Calculated properties

[r2SCAN] Lu₃Mn₃Ga₂Si [P6̄2m]: unscreened Drude plasma energy = 1.97 eV, energy of the lowest plasmon mode = 15.34 eV, −ε′/ε″ (633 nm) = 0.04, solar absorptivity of the opaque material = 46 %, daylight transmittance of a 10 nm film = 26 %, average imaginary part of the interband relative permittivity (800–2500 nm) = 30
[r2SCAN] Y₂MgS₄ [Pnma]: elastic shear modulus = 28.0 GPa, Young's modulus of elasticity = 73.7 GPa, Poisson's ratio = 0.32, D_calc = 3.17 g/cm3, incompressibility K = 65.9 GPa, universal anisotropy index A^U = 0.08 [measured: density = 3.64 g/cm³ (α, Yb3S4 type, low-temperature modification, X-ray)]
[r2SCAN] Ba6Zn6HfS14 [I4/mcm]: DOS-weighted average of E − E_VBM over occupied S 3p states = -1.93 eV
[r2SCAN] TlAlF₄ [I4/mcm]: cell volume per atom = 14 Å³ per atom [measured: volume = 14.11 Å³/atom (diffraction)]
[r2SCAN] BaCu₄SeS₂ [P4/mmm]: principal component of the electric field gradient at the barium site = -4.43 ×10²¹ V/m², electric field gradient asymmetry η at the barium nucleus = 0.00, Ba NQCC (absolute value) = 25.3 MHz, highest ν_NQR(Ba) = 12.6 MHz, principal component of the electric field gradient at the copper site = 1.86 ×10²¹ V/m², electric field gradient asymmetry η at the copper nucleus = 0.97
[r2SCAN with spin–orbit coupling] Na₃Ca₂SbO₆ [Fddd]: VB spin splitting = 0.00 meV, spin-splitting coefficient αVB = 0.00 eV Å, conduction-band spin splitting = 0.00 meV, SOC-induced spin-splitting parameter α (conduction band) = 0.00 eV Å
[r2SCAN] K₆Ti₂O₇ [P2₁/c]: elastic constant C46 = 0.7 GPa
[HSE06] Rb₂CaPaS₄ [P2/m]: calculated E_gap = 2.0 eV
[r2SCAN+rVV10] BaMgZn₂Br₈ [P3̄]: electron effective mass = 0.32 m₀
[r2SCAN] Ac₂Pa₂O₇ [Fd3̄m]: dNN(Pa–O) = 2.27 Å, dNN(Ac–O) = 2.45 Å
[r2SCAN] SrAg₂SnF₈ [P2/m]: calculated Eg^dir (with SOC) = 1.76 eV
[r2SCAN] Co₂Pd [I4/mmm]: unscreened Drude plasma energy = 6.25 eV, minimum unscreened plasma energy over polarizations = 6.09 eV, −ε′/ε″ (633 nm) = 0.57, solar absorptivity of the opaque material = 31 %, daylight transmittance of a 10 nm film = 22 %, spectral width of the indefinite-permittivity range = 0.00 eV
[r2SCAN] Sr₂Ir₃Zn₂ [C2/m]: 4d-projected local density of states at the Fermi level per eV per strontium atom = 0.16, 5d-projected local density of states at the Fermi level per eV per iridium atom = 0.44, 3d-projected local density of states at the Fermi level per eV per zinc atom = 0.007
[r2SCAN] Ca₃Cu₄Sb₄ [P3̄m1]: formation energy from the elements = -0.6 eV per atom
[HSE06] PbCd(SeO3)2 [R-3]: calculated smallest valence-to-conduction band separation at the same k-point = 4.32 eV, calculated Eg (with SOC) = 3.86 eV, calculated Eg^dir (with SOC) = 3.86 eV
[r2SCAN+rVV10] LaZn₃Sb₃ [P6₃/mmc]: energy separation between the two highest valence bands = 0.00 eV
[r2SCAN+rVV10] C15H20N4 [C2/m]: electron effective mass = 17.00 m₀
[r2SCAN+rVV10] SiSeBr [P2/m]: electron density-of-states effective mass = 0.43 m₀, effective DOS Nc (T = 300 K) = 7.2e+18 cm^-3, spacing of the two lowest CBs = 1.02 eV, mh* = 0.87 m₀, m*_DOS,h = 1.4 m₀, effective density of states at the valence band edge at 300 K = 4.4e+19 cm^-3
[r2SCAN] La₅Ga₄ [C2/m]: elastic constant C44 = 39.9 GPa, elastic constant C55 = 16.5 GPa, elastic constant C66 = 31.0 GPa, elastic constant C15 = -17.7 GPa, elastic constant C25 = -0.1 GPa, elastic constant C35 = -17.0 GPa
[r2SCAN+rVV10] C₂₄H₁₂B₂N₄S₄ [P1̄]: electron effective mass = 3.70 m₀
[r2SCAN+rVV10] BaPdScSe3 [Pnma]: plasma frequency = 1.51 eV, Fermi velocity vF (rms) = 2.80 ×10⁵ m/s, λ × ρ0 = 63.0 ×10⁻¹⁶ Ω m², lowest plasma frequency ωp = 0.36 eV, ωp,max = 2.54 eV, ρλ product along the best axis = 22.7 ×10⁻¹⁶ Ω m²
[HSE06] Na₂Ag₂CaCl₆ [C2/m]: calculated smallest valence-to-conduction band separation at the same k-point = 4.77 eV, calculated Eg (with SOC) = 4.57 eV
[r2SCAN] Sc₃Zn₉Ga₂ [Immm]: formation energy from the elements = -0.3 eV per atom
[r2SCAN] La2Ir4InSn3 [P-4m2]: ⟨V_Bader⟩(La) = 22.0 Å3, ⟨V_Bader⟩(Ir) = 25.1 Å3, ⟨V_Bader⟩(In) = 18.0 Å3, ⟨V_Bader⟩(Sn) = 18.9 Å3